Computed values

DFT (PBEsol) gives Cu2GaBS4 [I-4] a ΘD (elastic) of 442.1 K.
rigid-ion Morse (force field) predicts that CaSc2O4 [P21/m] has a volume per atom of 13.1 Å3/atom. In the lab, CaSc2O4 (Pnma) shows a volume of 11.80 Å³/atom (diffraction).
DFT (r2SCAN) predicts that Zn2OSe [P3m1] (P = 1 GPa) has a volume per atom of 16.7 Å3/atom.
DFT (PBEsol) gives MgCuNi2C [P4/mmm] (remark: without LO-TO splitting) an ω_max(Γ) of 627 1/cm.
DFT (PBEsol) predicts that SnSi7 [P-43m] (remark: doubtful: the gap is so narrow that the bands may be crossed or inverted) has a theoretical energy gap of 0.09 eV.
WC predicts that In3GaSb4 [Pmm2] has a volume per atom of 33.6 Å3/atom.
PBEsol+D3 gives Cs4AuCuAs2 [C2/m] (P = 8 GPa) a volume per atom of 26.1 Å3/atom.
hybrid DFT (HSE06) gives YRu2Cu2C [P4/mmm] (fixed YRu2Zn2C cell) an electronic DOS in a window of about ±0.2 eV centered on the Fermi energy of 0.482 states/eV per atom.
WC gives In2STe2 [Imm2] a theoretical energy gap of 0.83 eV.
DFT (r2SCAN) gives HgHfBr6 [R-3] a lowest optical phonon frequency at Γ (imaginary shown as negative) of 22.91 1/cm, an average electronic part of the relative permittivity of 5.177 and a direction-averaged n(0) of 2.275.
HSE12s gives PtRh3 [Pmm2] (fixed PtAu3 cell) an electronic DOS in a window of about ±0.2 eV centered on the Fermi energy of 1.099 states/eV per atom and a Fermi-surface average of vF of 4.052 10⁵ m/s.
DFT (r2SCAN) predicts that Cs2MgSiTe4 [I-42m] has a lowest optical phonon frequency at Γ (imaginary shown as negative) of 38.87 1/cm, an average electronic part of the relative permittivity of 5.013, a direction-averaged n(0) of 2.239 and a birefringence n∥ − n⊥ relative to the optic axis of 0.166.
mTASK predicts that cubic zinc peroxide has a theoretical lowest direct bandgap of 4.061 eV.
DFT (r2SCAN) gives gamma-TiCu [P4/nmm] (shear strain of +3% between the [100] and [001] directions) a ⟨dNN⟩ of 2.551 angstrom, a shortest Cu nearest-neighbour distance of 2.508 angstrom and a longest Cu–X distance (X = first-shell neighbor) of 2.716 angstrom.
PBEsol0 predicts that LiZn2ScSe4 [I-42m] (at 1.5 GPa) has a volume per atom of 23.1 Å3/atom.
HSE12 gives cesium niobate [R3m] (remark: without LO-TO splitting) an ω_max(Γ) of 727 1/cm.
hybrid DFT (HSE06) gives Al2PSb [R3m] (P = 3 GPa) a theoretical energy gap of 0.85 eV.
SevenNet-l3i5+D3(BJ) (machine-learned potential) gives sulphur trioxide [P2_1/c] (+1.5% (001) biaxial strain) an elastic strain energy of 0.712 meV per atom and a mean in-plane normal stress in the tension-positive convention of 0.533 GPa.
DFT (PBEsol) predicts that SrMg2N2 [P-3m1] has a K0 of 100 GPa.
rigid-ion Morse (force field) predicts that NiGeO3 [R3c] (remark: not the ground state; without LO-TO splitting) has an ω_max(Γ) of 898 1/cm.
DFT (r2SCAN) gives In2AlAs3 [P6_3mc] a mass per unit volume of 5.022 g/cm^3, a ⟨dNN⟩ of 2.548 angstrom, a unit-cell edge length a of 4.203 angstrom, a lattice parameter c of 20.80 angstrom and a mean As-site bond distance (CN = 4) of 2.584 angstrom.
DFT (r2SCAN) predicts that SrHN [I4mm] has a ΔEf of -0.82 eV per atom.
hybrid DFT (HSE06) predicts that Mg2Co3In [Cmmm] has an electronic DOS in a window of about ±0.2 eV centered on the Fermi energy of 0.262 states/eV per atom, a spin polarisation of the electronic states near the Fermi level of -23.59 % and a maximum site-projected spin moment of 1.971 μ_B.
SOGGA11 predicts that HfMoSi2C4 [P3m1] (+1% (0001) biaxial strain) has an elastic strain energy of 2.927 meV per atom and a mean in-plane normal stress in the tension-positive convention of 3.875 GPa.